Calculated properties

| compound | symmetry | system | experimental value | functional | remark | result |
|---|---|---|---|---|---|---|
| O3-NaScO₂ | R-3m | -1.5% (0001) biaxial strain | unstrained NaScO2 (R-3m): volume 11.77 Å³/atom (diffraction) | CHGNet 0.3.0 (machine-learned potential) | - | volume per atom 11.7 Å3/atom |
| MoWSSe₃ | P3m1 | uniaxial strain ε = +1.5% along [0001] | - | GFN1-xTB (tight binding) | doubtful: it relaxed to a cell whose proportions differ from the given one's by over 8% | volume per atom 19.0 Å3/atom |
| ZrNbN₂ (zirconium niobium nitride) | P4/mmm | +2.4% (001) biaxial strain | - | GGA-PBE | - | lowest optical-branch frequency at the BZ center (negative for an imaginary mode) 133.6 cm-1 |
| Pd | Fm-3m | - | density 12 g/cm³ (at STP), a = 3.89 Å (cubic) | GGA-PBEsol | - | density ρ 12.17 g/cc; average distance from each atom to its closest neighbor 2.738 Å; lattice constant a 3.873 Å; average nearest-neighbor distance at the 12-coordinate Pd site 2.738 Å |
| Mg2CdZnO4 | P4mm | +0.8% uniaxial strain along [110] | - | MACE-MPA-0 (machine-learned potential) | - | lowest optical-branch frequency at the BZ center (negative for an imaginary mode) 81.38 cm-1 |
| Sn2SSe | R-3m | - | - | HSE06 | - | calculated Eg (direct) 0.148 eV |
| FeRhO₄ (iron rhodium oxide) | - | atomically thin sheet, at the lattice parameters of FeCoO₄ | - | GGA-PBEsol | - | average distance from each atom to its closest neighbor 1.884 Å; thickness between the outermost atoms 2.168 Å; average nearest-neighbor distance at the 6-coordinate Rh site 1.980 Å |
| NiAgCu₂ intermetallic | R3m | uniaxial [0001] strain of +2%, laterally clamped | - | EAM (force field) | - | E_strained − E_unstrained 3.346 meV/atom; stress along the uniaxial loading direction (positive for tension) 3.950 GPa |
| PtCu₂Al intermetallic | P2/m | - | - | revTPSS | - | volume per atom 13.0 Å3/atom |
| YAl₃Ga₂N₆ (yttrium aluminum gallium nitride) | P3m1 | under biaxial strain of -3.6% in the (0001) plane, other dimensions fixed | - | HSE06 | - | calculated Eg (direct) 1.673 eV |
| In₄NP₂Sb | P-4m2 | - | - | r²SCAN | - | lattice constant a 4.155 Å; c 11.47 Å; density ρ 5.512 g/cc; average distance from each atom to its closest neighbor 2.478 Å; minimum distance from In to its nearest neighbors 2.296 Å; longest In–X distance (X = first-shell neighbor) 2.756 Å |
| AgInOS | P3m1 | at 4 GPa | - | GGA-PBEsol | - | average DOS within approximately ±0.2 eV of the Fermi level 0.396 states/eV per atom; mean Fermi speed 2.891 10⁵ m/s |
| SnSi3 | R3 | - | - | GGA-PBEsol | - | calculated energy gap 0.28 eV |
| NaMnVF₆ (sodium manganese vanadium fluoride) | P4₂nm | under biaxial strain of +1% in the (001) plane, other dimensions fixed | - | LAK | doubtful: the run may have ended in a false, metastable or unconverged electronic or spin state | average DOS within approximately ±0.4 eV of the Fermi level 0.343 states/eV per atom; spin polarisation near the Fermi level 100 % |
| La₂PbSnO₆ (lanthanum lead tin oxide) | R-3 | - | - | MACE-MPA-0 (machine-learned potential) | - | stiffness matrix element C44 33.26 GPa; Poisson's ratio (Voigt–Reuss–Hill average) 0.304; polycrystalline P-wave velocity 4.391 km s⁻¹; S-wave velocity of the polycrystalline material 2.332 km s⁻¹; Debye temperature from elastic wave velocities 303.5 K |
| Hg₂Cd₃S₄Se | R3m | at the lattice parameters of Hg₂Zn₃S₄Se | - | GGA-PBEsol | - | average distance from each atom to its closest neighbor 2.416 Å; average nearest-neighbor distance at the 4-coordinate Cd site 2.419 Å |